Simulation summary

We ran r²SCAN on Sc2PbHfO6 in R3 and found that its static εr is 25.6.
We ran HSE on Ga2MgGeO6 in R3, rhombohedral (at the lattice parameters of MgGa2SnO6) and found that its calculated VBM–CBM gap is 4.15 eV.
When AlIn2N3 in P-3m1, trigonal (+1.6% biaxial strain parallel to (0001)) is calculated with GGA-PBEsol, the atomic volume is 11.4 Å³ per atom.
We ran GGA-PBEsol on Sn2Te5 in C2/m, monoclinic and found that its softest optical mode frequency at q = 0 (negative if unstable) is 25.70 1/cm.
We ran SevenNet-0 (machine-learned potential) on Ta6CN2 in P-31m, trigonal and found that its elastic stiffness constant C44 is 82.70 GPa, its Poisson's ratio νH in the Hill approximation is 0.368, its polycrystalline longitudinal elastic wave velocity vl is 5.017 km s⁻¹, its polycrystalline transverse sound velocity is 2.295 km s⁻¹ and its elastic Debye temperature θD is 321.4 K.
We ran SevenNet-0 (machine-learned potential) on TlCsSiCl5Br in Imm2, orthorhombic (at the lattice parameters of CsTlGeCl5Br) (remark: without LO-TO splitting) and found that its highest phonon wavenumber at q = 0 (without LO–TO splitting) is 464 1/cm.
When HfYB4 in Immm, orthorhombic is calculated with GGA-PBEsol, the incompressibility is 215 GPa.
When MgRb2C2O6 in R-3m, rhombohedral is calculated with GGA-PBEsol, the calculated direct gap Eg,dir is 4.151 eV.
We ran vdW-DF3-opt2 on ordered Mg0.2Cd0.8Te0.4Se0.6 in P1, triclinic and found that its electron effective mass m* is 0.08 m_0.
We ran GGA-PBEsol on Fr3TeS in P-6, hexagonal and found that its calculated VBM–CBM gap is 1.39 eV.
We ran SevenNet-l3i5 (machine-learned potential) on Ni6CoSb in P-6m2 and found that its G_VRH is 63.78 GPa, its Hill Young's modulus EH is 172.9 GPa, its elastic stiffness constant C11 is 290.0 GPa, its elastic stiffness constant C12 is 162.1 GPa, its elastic stiffness constant C13 is 141.6 GPa and its elastic stiffness constant C33 is 322.7 GPa.
When HfIrSi2 in Pmn21 is calculated with HSE, the ΔEf is -0.74 eV atom⁻¹.
When Au2Cs4HCl in P2/m, monoclinic is calculated with GGA-PBEsol (remark: doubtful), the harmonic mean of the directional hole effective masses is 0.734 m_0.
We ran HSE12s on ordered Al1.5Ga0.5S1.5Se1.5 in R3, rhombohedral and found that its atomic volume is 18.7 Å³ per atom.
We ran GGA-PBEsol on Cs2MoOBr5 in I4mm (-1.5% biaxial strain in the (001) plane) and found that its atomic volume is 32.4 Å³ per atom.
We ran WC on Cr2RhAu5 in I4/mmm and found that its density of states within about 0.2 eV of the Fermi energy is 0.698 states/eV per atom, its spin polarization ratio near the Fermi energy is 75.01 % and its largest local spin magnetic moment μ_spin is 3.556 μ_B.
When SnSe in P63mc is calculated with HSE, the calculated VBM–CBM gap is 0.29 eV. When SnSe (orthorhombic distorted rock salt) is measured, the band gap is 0.9 eV (300 K, indirect).
We ran MACE-MPA-0 (machine-learned potential) on Ag3LiBa4P4 in Imm2, orthorhombic and found that its ΔEf is -0.79 eV atom⁻¹.
When NiBaO2 in Cmcm, orthorhombic (applied [001]–[010] shear of +2.4%) is calculated with HSE, the calculated direct gap Eg,dir is 2.827 eV, the elastic strain energy is 0.711 meV per atom and the τ_shear is 0.598 GPa.
We ran r²SCAN on MnEuSbF in Pmmn, orthorhombic (at 1.5 GPa) and found that its net magnetic moment μ is 0.00 μB/atom.
We ran HSE on Cs2SeN2 in R-3m and found that its ΔEf is -0.67 eV atom⁻¹.
When SO2 in Aea2 (at 3 GPa) is calculated with rVV10 (remark: without LO-TO splitting), the highest phonon wavenumber at q = 0 (without LO–TO splitting) is 1213 1/cm. Experiment gives SO2 (Aea2) at ambient pressure a highest zone-centre phonon of 1322 cm⁻¹ (infrared absorption).
When Mo4Ti4C3N in I4mm, tetragonal is calculated with MACE-MPA-0 (machine-learned potential), the elastic stiffness constant C44 is 109.8 GPa, the Poisson's ratio νH in the Hill approximation is 0.283, the polycrystalline longitudinal elastic wave velocity vl is 7.376 km s⁻¹, the polycrystalline transverse sound velocity is 4.058 km s⁻¹ and the elastic Debye temperature θD is 585.3 K.
We ran GGA-PBEsol on chalcopyrite silver gallium telluride and found that its ΔEf is -0.23 eV atom⁻¹. In the lab, it shows a formation enthalpy of -140.2 kJ/mol.